Simulation summary

[DFT (r2SCAN)] HfZr2MoC2N2 [#6], (2+2) SL: E_f = -0.86 eV per atom
[DFT (PBEsol)] manganese phosphide MnP [#62]: E_f = -0.74 eV per atom; vs experiment: formation enthalpy = -96.3 kJ/mol (powder)
[WC] HfZrV4 intermetallic [#51], (2+2) SL (remark: doubtful: it includes the strain energy of another functional's geometry): E_f = 0.04 eV per atom
[DFT (PBEsol)] AlW2 [Fmmm]: E_f = 0.03 eV per atom
[DFT (LDA)] molybdenum selenide MoSe2, sheet: E_f = -0.69 eV per atom
[DFT (PBEsol)] hafnium molybdenum nitride HfMoN2 [#187]: E_f = -1.05 eV per atom
[SCAN] Al2AsP [#59], (2+2) SL (remark: doubtful: it includes the strain energy of another functional's geometry): E_f = -0.32 eV per atom
[MACE-MPA-0 (machine-learned potential)] HfSnGeSiO8 [#82], (1+1) SL: E_f = -2.48 eV per atom
[DFT (PBEsol)] rubidium sodium gold oxide Rb2NaAuO [#123]: E_f = -0.68 eV per atom
[SevenNet-0+D3(BJ) (machine-learned potential)] sodium tantalum niobium oxide Na2TaNbO6 [#25], (1+1) SL: E_f = -2.58 eV per atom
[DFT (LDA)] AgNiPdSn intermetallic [#156] (remark: doubtful: it includes the strain energy of another functional's geometry): E_f = 0.04 eV per atom
[DFT (LDA)] copper aluminum indium oxide Cu2AlInO4 [#156], (1+1) SL (remark: doubtful: it includes the strain energy of another functional's geometry): E_f = -1.47 eV per atom
[PBE+D3(BJ)] Cd2PCl, sheet: E_f = -0.26 eV per atom
[SevenNet-l3i5 (machine-learned potential)] MnNiSTe [P3m1] (remark: doubtful: it relaxed to a cell whose proportions differ from the given one's by over 8%): E_f = -0.20 eV per atom
[DFT (PBE)] lithium barium silicide Li2BaSi [#59]: E_f = -0.28 eV per atom
[r2SCAN+D3(BJ)] Al2AsBi [#115] (remark: doubtful: it includes the strain energy of another functional's geometry): E_f = -0.23 eV per atom
[DFT (PBEsol)] CrFe intermetallic [#123], (3+3) SL: E_f = 0.03 eV per atom
[DFT (r2SCAN)] platinum selenide PtSe2, sheet (remark: doubtful: it includes the strain energy of another functional's geometry): E_f = -0.43 eV per atom
[PET-OMat-S (machine-learned potential)] SnCdSeS [#166], (2+2) SL: E_f = -0.45 eV per atom
[PET-MAD-S 1.6 (machine-learned potential)] TaNbS2F4 [P4/mmm], 2 + 2 superlattice: E_f = -2.25 eV per atom
[DFT (PBE)] Li2Al2P2IBr [#156], (1+1) SL (remark: doubtful: it includes the strain energy of another functional's geometry): E_f = -0.20 eV per atom
[MACE-MPA-0+D3(BJ) (machine-learned potential)] HfZrCl8 [P2], 1 + 1 superlattice: E_f = -2.04 eV per atom
[DFT (PBE)] tantalum niobium nitride TaNbN2 [#187] (remark: doubtful: it includes the strain energy of another functional's geometry): E_f = -1.13 eV per atom
[DFT (PBE)] cadmium manganese nickel oxide Cd2MnNiO4 [#156], (1+1) SL (remark: not the ground state; doubtful: it includes the strain energy of another functional's geometry): E_f = -0.86 eV per atom
[MACE-MPA-0 (machine-learned potential)] InGaPSb [#25]: E_f = -0.18 eV per atom
[DFT (PBEsol)] Ag2CuAuPd2Sn2 [#6], (1+1) SL: E_f = -0.21 eV per atom
[PET-MAD-S 1.6 (machine-learned potential)] TiPtSe2Te2 [#156], (2+2) SL: E_f = -0.75 eV per atom
[PW91] zinc mercury sulfide ZnHgS2 [#31]: E_f = -0.58 eV per atom
[PET-MAD-S 1.6 (machine-learned potential)] HfTiTa2N4 [Pmm2], 1 + 1 superlattice: E_f = -1.63 eV per atom
[vdW-DF-cx] VWSi2C4 [#156], (2+2) SL (remark: doubtful: it includes the strain energy of another functional's geometry): E_f = 0.21 eV per atom
[PBE+D3(BJ)] zinc tin oxide ZnSnO2 [#129], (4+4) SL: E_f = -1.20 eV per atom
[DFT (PBEsol)] B2PSb [R3m]: E_f = 0.12 eV per atom